Simulation summary

Formula, Symmetry, System, experimental value, Method, Remark, Magnetic moment [μB per atom]
tetragonal La2Mn2O3Se2, I4/mmm, "(100) surface plane, 6.0 Å film", -, HSE06, not the ground state, 1.04
hexagonal Se2V, P63/mmc, "two-dimensional structure, 4 layers", -, r2SCAN, -, 0.35
orthorhombic FeMoV2, Pmma, -, -, PBEsol+SOC, -, 0.10
Nb2Co3Cu, Ama2, -, -, vdW-DF2, -, 0.18
monoclinic Cl4MoOTl, C2, -, -, r2SCAN+rVV10, -, 0.14
cubic B12Pu, Fm-3m, -, -, OFR2, -, 0.32
cubic CuFeHf2, Fm-3m, "(110) surface plane, 4.5 Å film", -, r2SCAN+rVV10, -, 0.06
orthorhombic Co5CuPt6, Cmmm, -, -, PBEsol, -, 0.96
tetragonal Co3IrMg4Sn4, I-42m, -, -, PBEsol, -, 0.04
orthorhombic H2KMnO5P, Pmn21, "(100) surface plane, 11.3 Å film", -, mTASK, not the ground state, 0.50
monoclinic F4NaV, P21/c, -, -, PBEsol, -, 0.33
monoclinic CoNi, C2/m, "(001) surface plane, 15.1 Å film", -, r2SCAN, -, 1.28
CN2O2Sm2, -, "thin (11-20)-oriented layer, about 10 Å thick, with Y for the outermost Sm", -, PBEsol, -, 0.86
monoclinic O6Si2V, C2/c, "(001) surface plane, 10.0 Å film", -, r2SCAN+rVV10, -, 0.11
tetragonal Al2MnNi, P4/mmm, -, "Ni0.5Mn0.5Al (alloy, Pm-3m): saturation moment per atom 0.385 μB (4 K, vibrating sample magnetometry)", HISS, -, 0.81
Ga5Ir6Ni, -, "thin (001)-oriented layer, about 13 Å thick ({110} on the underlying cubic axes)", -, PBEsol, -, 0.06